DFT results

TaPd₂ (space group #71), ε_biax = +3.6% in the (001) plane by LDA -> volume 15.7 Å³ per atom [experiment: unstrained TaPd2 (Immm): volume 15.36 Å³/atom (diffraction)]
ordered Mg₀.₇₅Zn₀.₂₅Te (space group #215), +4.5% biaxial (111) strain at constant perpendicular cell length by PBEsol (remark: without LO-TO splitting) -> top optical phonon 246 cm⁻¹
C54 TiGe₂ (space group #70) by r2SCAN+D3(BJ)-ATM -> calculated band gap 0.00 eV [experiment: band gap 0 eV (metallic, no gap)]
CsRb₃TeHI (space group #44) by PBEsol -> shear modulus (Hill average) 5.96 GPa, Young's modulus (Hill average) 15.27 GPa, highest zone-centre vibration of the computed cell 698.2 cm⁻¹, energy of mixing from Cs4TeHI and Rb4TeHI in the I4mm structure 16.88 meV/atom, Poisson's ratio (Hill average) 0.281, longitudinal speed of sound in a polycrystal 2.295 km/s
Sc₂TiZn₆ (space group #191) by MS-PBEl -> net moment 0.14 μB per atom
LiGaC (space group #216) by PET-OMat-S (machine-learned potential) (remark: without LO-TO splitting) -> top optical phonon 516 cm⁻¹
Al7P3As2Sb2 (space group R3m) by B3LYP -> calculated band gap 1.46 eV
ordered Ba₂Sb₀.₅P₀.₅ (space group #123) by MACE-MPA-0 (machine-learned potential) (remark: without LO-TO splitting) -> top optical phonon 151 cm⁻¹
TlBiO4 (space group Cmmm) by vdW-DF-cx (remark: doubtful: the cells may differ in a second way, such as a distortion that only some of them made, so their differences needn't come from the stated change) -> volume 14.6 Å³ per atom
V₃S₂ (space group #139) by optB88-vdW -> volume 15.0 Å³ per atom
AgIn₂SbS₂ (space group #119) by PBEsol -> energy of formation -0.24 eV per atom
LaScZn₄ (space group #191) by HSE06 -> elastic constant C33 119.8 GPa, elastic constant C44 32.73 GPa, Poisson's ratio (Hill average) 0.231, longitudinal speed of sound in a polycrystal 4.631 km/s, transverse speed of sound in a polycrystal 2.739 km/s, elastic Debye temperature 328.7 K